InGaPAs (Pmm2), +0.8% biaxial strain in the (001) plane | r2SCAN meta-GGA | hole mass (harmonic mean over directions): 0.132 m_e | energy relative to the unstrained cell: 0.949 meV/atom | mean in-plane stress, positive in tension: 0.821 GPa
AgSn₂Sb (Imma, No. 74) | PET-MAD-S 1.6 (machine-learned potential) | shear modulus (Hill average): 16.78 GPa | Young's modulus (Hill average): 45.82 GPa | highest zone-centre vibration of the computed cell: 139.6 cm⁻¹ | energy relative to the R-3m order: 36.26 meV/atom | Poisson's ratio (Hill average): 0.366 | longitudinal speed of sound in a polycrystal: 3.280 km/s
WRhCoCu (F4̄3m, No. 216) | DFT-LDA | density of states within about 0.2 eV of the Fermi level: 0.967 states/eV per atom | mean Fermi velocity: 2.149 10⁵ m/s
BaSi₇P₁₀ (P1, No. 1), -0.8% biaxial strain in the (001) plane | GGA-PBEsol | electron effective mass: 0.32 m_e
InAl₄As₄Sb (I4̄m2, No. 119), at 2 GPa | r2SCAN meta-GGA | change in volume: -2.746 %
Pb₄H₆Cl₁₀Si₄ (P1̄, No. 2), -2.4% uniaxial strain along [100] | HSE06+D3(BJ) | calculated smallest direct gap: 3.059 eV | hole mass (harmonic mean over directions): 5.028 m_e
Nb7Sn (I4/mmm), -1.2% biaxial strain in the (110) plane | r2SCAN meta-GGA | volume: 18.3 Å³/atom
MoNbGe2 (P-6m2), at 5 GPa | DFT-LDA | density of states within about 0.2 eV of the Fermi level: 1.297 states/eV per atom | mean Fermi velocity: 2.721 10⁵ m/s
BaBiCuS₂Se (Cmcm, No. 63) | vdW-DF2 | hole mass (harmonic mean over directions): 1.187 m_e
TaTiPt10 (C2/m) | GGA-PBEsol | volume: 15.1 Å³/atom
C₇H₃F₂As (P2₁/m, No. 11), at 2 GPa | r2SCAN+rVV10 | calculated smallest direct gap: 2.556 eV
ZrTiPt₂Pd₄ (P4/mmm, No. 123) | WC | density of states within about 0.2 eV of the Fermi level: 0.382 states/eV per atom
Ge₃Sn₂SiN₈ (Pm, No. 6) | PET-MAD-S 1.6 (machine-learned potential) (remark: without LO-TO splitting) | highest zone-center phonon: 919 cm-1
La₂AlO₂ (I4/mmm, No. 139) | HSEsol+SOC | calculated band gap: 0.00 eV
Re₇Fe (Fm3̄m, No. 225) | GGA-PBEsol | formation energy: 0.08 eV/atom
BaF2 (P63/mmc), at 8 GPa | TPSSh | calculated smallest direct gap: 7.254 eV | median energy of the optical transitions: 14.64 eV [experiment: BaF2 (fluorite, Fm-3m) at ambient pressure: smallest direct gap = 11.0 eV (single crystal, Γ15-Γ1 interband transition, above exciton peak, reflection spectra)]
Ba₂Ag₃Se₂Te₂ (I4/mmm, No. 139) | MS-B86bl | density of states within about 0.2 eV of the Fermi level: 0.131 states/eV per atom
Hg₃BeS₂Se₂ (Cmm2, No. 35) | r2SCAN meta-GGA | volume: 24.3 Å³/atom
MgSc₂SiO₆ (P6̄m2, No. 187) | GGA-PBEsol | calculated smallest direct gap: 2.203 eV
Ga₂AlN₂P (P6₃mc, No. 186), -3% uniaxial strain along [1-100] | r2SCAN+rVV10 | lattice constant a: 3.316 Å | lattice constant c: 16.90 Å | density: 4.561 g/cm³ | mean distance to the nearest neighbour: 1.979 Å | shortest distance from Ga to its first shell of neighbours: 1.944 Å | longest distance from Ga to its first shell of neighbours: 2.035 Å
ordered MoSe₁.₅Te₀.₅ (Cm, No. 8) | BEEF-vdW (remark: doubtful: it includes the strain energy of another functional's geometry) | formation energy: -0.43 eV/atom
monoclinic yttrium sesquioxide (C2/m, No. 12) | GGA-PBEsol | calculated band gap: 4.01 eV [experiment: Y2O3 (cubic, Ia-3): band gap = 5.6 eV]
calcite-type iron(III) borate, +2% uniaxial strain along [0001] | r2SCAN meta-GGA | lattice constant a: 4.606 Å | lattice constant c: 14.74 Å | density: 4.220 g/cm³ | mean distance to the nearest neighbour: 1.510 Å | shortest distance from Fe to its first shell of neighbours: 2.032 Å | longest distance from Fe to its first shell of neighbours: 2.032 Å [experiment: unstrained FeBO3 (calcite type, R-3c): a = 4.628, c = 14.488 Å (298 K, X-ray powder diffraction); unstrained FeBO3 (trigonal, R-3c): density = 4.28 g/cm³ (298 K, X-ray density)]
PbSi₅C₃Ge₃ (P3m1, No. 156) | rSCAN | density of states within about 0.4 eV of the Fermi level: 0.192 states/eV per atom
Ti₆NbAl₅ (P2/m, No. 10) | r2SCAN meta-GGA | shortest distance from Al to its first shell of neighbours: 2.762 Å | longest distance from Al to its first shell of neighbours: 3.027 Å
MnPd₄ (P1̄, No. 2) | r2SCAN meta-GGA | density of states within about 0.4 eV of the Fermi level: 0.974 states/eV per atom | largest spin moment on one atom: 4.187 μB
TiCo2Sn (P4/mmm), +1% biaxial strain in the (001) plane | r2SCAN meta-GGA | magnetic moment: 0.51 μB/atom [experiment: unstrained TiCo2Sn (Heusler, L2_1, Fm-3m): saturation moment per atom = 0.472 μB]
CdB2O4 (I4/m), -3.6% uniaxial strain along [001], other dimensions held | r2SCAN meta-GGA | electron effective mass: 0.59 m_e
PtGeS (Pca21) | HSE12 | calculated smallest direct gap: 2.183 eV
Zr3AlN (Cmcm) | r2SCAN meta-GGA | lattice constant a: 3.372 Å | lattice constant b: 11.55 Å | lattice constant c: 8.987 Å | density: 5.973 g/cm³ | mean distance to the nearest neighbour: 2.395 Å | shortest distance from N to its first shell of neighbours: 2.264 Å [experiment: a = 3.369, b = 11.498, c = 8.982 Å (single crystal, single-crystal X-ray diffraction, on the paper's own axes)]
Zr2WTe6 (C2/m) | rev-vdW-DF2 | calculated band gap: 0.00 eV
C14 TiCr₂, -3% biaxial strain in the (0001) plane | PET-OMat-S (machine-learned potential) | volume: 13.0 Å³/atom [experiment: unstrained TiCr2 (P63/mmc): volume = 14.05 Å³/atom (diffraction)]